At the r2SCAN meta-GGA level, CsAlTiO4 (Pna21) shows an enthalpy of formation of -3.07 eV/atom. According to r²SCAN, for one domain at 0 K, Al$_3$Li$_4$Ge$_3$O$_{12}$Cl (No. 218) has an absolute c-axis piezoelectric strain coefficient d$_{33}$ of 0.0 pC/N. At the r²SCAN, for the best-conducting or the mean polarisation level, HgLi$_9$ (No. 123) shows a lowest plasmon energy (best-conducting or mean polarization) of 7.28 eV. According to r²SCAN+rVV10, GeSb$_2$Se$_4$ (No. 166) (remark: without LO-TO splitting) has a highest optical phonon frequency at Γ of 210 cm⁻¹. According to HSE06 hybrid DFT, CsCu2Br3 (Cmcm) has a theoretical minimum vertical gap between the valence and conduction bands of 3.09 eV. When CsCu2Br3 (Cmcm) is measured, the optical gap is 3.89 eV (powder, photoluminescence excitation peak at room temperature). According to r2SCAN meta-GGA, Sn$_2$Cu$_2$Th (No. 129) has an α$_{sol}$ (flat surface) of 41 %, a plasmonic figure of merit −ε′/ε″ at 532 nm of 0.09, a reflectance R at λ = 532 nm of 56 % and a luminous transmittance in daylight (10 nm film) of 20 %. According to r2SCAN meta-GGA, KNa2Nb2O4 (R-3m) has an average volume per atom of 13.3 A^3/atom. According to r2SCAN meta-GGA, Al$_3$Ca$_2$Si (No. 166) has a crystal density of 2.60 g/cm^3, an energy above the lowest-energy combination of other phases of 33 meV/atom, a cohesion energy of 3.64 eV/atom and a D(E$_F$) of 0.38 per eV per atom. At the HSE06 hybrid DFT level, CaMgTi2O6 (P21/m) shows a theoretical VBM–CBM gap of 3.82 eV. According to r2SCAN meta-GGA, BiSr$_2$SbO$_6$ (No. 14) has a low-frequency dielectric constant of 25.7. At the r2SCAN meta-GGA level, HgInAlS4 (I-4) shows a crystal density of 4.50 g/cm^3 and an energy above the lowest-energy combination of other phases of 15 meV/atom. At the HSE06 hybrid DFT level, MgCl$_2$O$_4$ (No. 2) shows a theoretical minimum vertical gap between the valence and conduction bands of 3.75 eV. According to an independent-particle absorption spectrum (r²SCAN, shifted to G0W0's gap), La$_3$Ba$_2$P$_3$H$_4$ (No. 139) has a difference in optical absorption threshold between polarizations of 0.74 eV, a photovoltaic efficiency limit for an absorber thickness of 500 nm of 5.5 %, a linear absorption coefficient at a wavelength of 1064 nm of 8.26 per μm, a birefringence (λ = 1064 nm) of 0.036, a real part of the complex refractive index at 1064 nm of 3.44 and a theoretical blueshift of the optical absorption onset from the electronic band gap of 0.21 eV. At the r2SCAN meta-GGA level, CuCoS4 (P21/c) shows a crystal density of 4.63 g/cm^3, an energy above the lowest-energy combination of other phases of 35 meV/atom, a cohesion energy of 3.72 eV/atom and a D(E$_F$) of 0.33 per eV per atom. According to r2SCAN meta-GGA, BiAcI (No. 63) (wavelength: 633, thickness: 10) has a chroma in the L*a*b* color space of 6, an α$_{sol}$ (flat surface) of 63 %, a luminous transmittance in daylight (10 nm film) of 65 %, a photon-energy span of the hyperbolic band of 1.09 eV and a reflectance difference between polarizations at 633 nm of 16 points. At the HSE06 hybrid DFT level, KNH$_2$ (No. 11) shows a theoretical minimum vertical gap between the valence and conduction bands of 3.62 eV. At the Boltzmann equation in PET-MAD, on a structure that the potential relaxed and DFT didn't level, Li$_2$B$_2$Se$_5$ (No. 67) (temperature: 300) shows a mean phonon thermal conductivity κ$_{ph}$ at 300 K from the Peierls-Boltzmann equation with a learned interatomic potential of 0.95 W/(m K), a highest principal lattice thermal conductivity at 300 K from the Peierls–Boltzmann equation with a machine-learned force field of 1.06 W/(m K), a smallest principal value of the MLIP-based BTE lattice thermal conductivity tensor at 300 K of 0.77 W/(m K), a MLIP-based Boltzmann-transport lattice thermal conductivity anisotropy (highest/lowest direction) at 300 K of 1.38, an average isotopically pure lattice thermal conductivity at 300 K (BTE, machine-learning potential) of 0.99 W/(m K) and an average phonon broadening relative to mode frequency at 300 K from the BTE with a machine-learning force field of 4.0 %. At the r2SCAN meta-GGA level, Al$_4$Cu$_2$CoFe$_2$ (No. 139) shows a total magnetic moment per atom of 0.00 Bohr magnetons per atom. At the r²SCAN with independent particles and HSE06's gap level, NbK$_3$S$_4$ (No. 217) shows a high-frequency dielectric constant ε$_∞$ in the independent-particle approximation of 4.28, a V-number of 9.9, a difference in optical absorption threshold between polarizations of 0.00 eV, a photovoltaic efficiency limit for an absorber thickness of 500 nm of 3.2 % and a linear absorption coefficient at a wavelength of 589 nm of 0.00 per μm. At the HSE06 hybrid DFT level, MnBr$_3$ (No. 2) shows a theoretical VBM–CBM gap of 1.57 eV. According to r²SCAN+U+rVV10, VMnCs$_2$Br$_6$ (No. 225) has an average volume per atom of 30.5 A^3/atom. At the HSE06, intrinsic part, bands filled at 300 K level, PtKAs (No. 198) shows a HSE06 SHC of 302 ħ/e S/cm and a collinear spin Hall conductivity from HSE06 with spins parallel to the spin current of 19 ħ/e S/cm. At the r²SCAN+rVV10 level, Na2CoScO4 (P2/m) shows a crystal density of 4.30 g/cm^3, an energy above the lowest-energy combination of other phases of 71 meV/atom and a cohesion energy of 5.19 eV/atom. At the r²SCAN+rVV10 level, MgCaBr$_4$ (No. 10) shows a total magnetic moment per atom of 0.00 Bohr magnetons per atom. At the r²SCAN+rVV10 level, Pd$_2$Li$_3$Br$_7$ (No. 2) shows a max. atomic moment of 0.99 μB, a magnetization of 0.00 T and an energy of the lowest non-ferromagnetic order relative to the ferromagnetic state of -87 meV per magnetic atom. At the r2SCAN meta-GGA level, NiLi$_3$H (No. 221) shows an average volume per atom of 11.2 A^3/atom. According to r2SCAN meta-GGA, NaRbSiO$_3$ (No. 4) has a crystal density of 3.50 g/cm^3, an energy above the lowest-energy combination of other phases of 17 meV/atom and a cohesion energy of 5.01 eV/atom. According to HSE06 hybrid DFT, ZnYAsO (No. 129) has an enthalpy of formation of -1.96 eV/atom. At the r2SCAN meta-GGA level, SnTi$_2$ (No. 62) (spin-paired calculation) shows a crystal density of 6.48 g/cm^3, a cohesion energy of 4.55 eV/atom and a D(E$_F$) of 0.928 per eV per atom. According to r2SCAN meta-GGA, TaAcO$_4$ (No. 36) has a crystal density of 9.18 g/cm^3, an energy above the lowest-energy combination of other phases of -86 meV/atom and a cohesion energy of 7.34 eV/atom. At the r2SCAN meta-GGA level, IrCaB (No. 187) shows an average volume per atom of 16.8 A^3/atom. According to r2SCAN meta-GGA, CsZn4SnAs2 (P4/mmm) (wavelength: 633, thickness: 10) has a b* (yellowness/blueness) of -8, a chroma in the L*a*b* color space of 9, an α$_{sol}$ (flat surface) of 59 %, a T$_{vis}$ (10 nm film) of 37 % and a photon-energy span of the hyperbolic band of 0.81 eV.